According to PET-OMAD-S (machine-learned potential), Ag2CdSnS2Se2 [Fmm2] has a V/N of 25 Å3/atom.
At the HSE12s level, CaRuSn [P4/nmm] shows a V/N of 24 Å3/atom.
At the PET-OMat-S (machine-learned potential) level, MgCdSn2P2As2 [P1] (+3% uniaxial strain along [100]) shows a V/N of 28 Å3/atom.
According to vdW-DF2, Hg3As2I2 [C2/m] has a V/N of 38 Å3/atom.
According to HSE12, Pt2PdAu3 [P-3m1] has a V/N of 16 Å3/atom.
At the PET-OMAD-S (machine-learned potential) level, BaHOBr [P6_3mc] shows a V/N of 23 Å3/atom.
According to PBEsol, GaAlN2 [I-42d] ((001) in-plane biaxial strain of -0.75%) has a V/N of 11 Å3/atom.
According to HSE06, MoWPt8 [P4/m] has a V/N of 15 Å3/atom.
According to r²SCAN, LaYO4 [Cm] has a V/N of 14 Å3/atom.
According to PET-MAD-S 1.6 (machine-learned potential), Li5H4F [R-3m] has a V/N of 8 Å3/atom.
At the HSE06 level, Ti3HfAl2C2 [P3m1] shows a V/N of 14 Å3/atom.
At the r²SCAN level, KTlH2F4 [I422] shows a V/N of 14 Å3/atom.
According to HSE06, Na2TiCrS4 [P2/m] has a V/N of 18 Å3/atom.
According to optB88-vdW, Ni2PdS4 [Cmmm] has a V/N of 16 Å3/atom.
According to LDA, MgPtNiAl [F-43m] has a V/N of 13 Å3/atom.
According to PBEsol, rhombohedral BaBiO3 [R-3] has a V/N of 16 Å3/atom. When it is measured, the volume is 16.58 Å³/atom (diffraction).
At the r²SCAN level, CdZn5SSe5 [Cm] shows a V/N of 23 Å3/atom.
According to LDA, MoPd2 [Immm] has a V/N of 14 Å3/atom.
At the PBEsol level, Cr2Pt [Fd-3m] shows a V/N of 12 Å3/atom.
According to PBEsol, LiTaN2 [I-42d] has a V/N of 13 Å3/atom.
According to WC, SiC [Imm2] (at 8 GPa) has a V/N of 11 Å3/atom. In experiments on SiC (R3m) at ambient pressure, the volume is 10.35 Å³/atom (diffraction).
At the PBEsol level, PdNi2Al [P4/mmm] (P = 7.5 GPa) shows a V/N of 12 Å3/atom.
At the r²SCAN level, LaAu2ZnCd [F222] shows a V/N of 22 Å3/atom.
According to TPSSh, Cs2N3I [P4/mbm] has a V/N of 32 Å3/atom.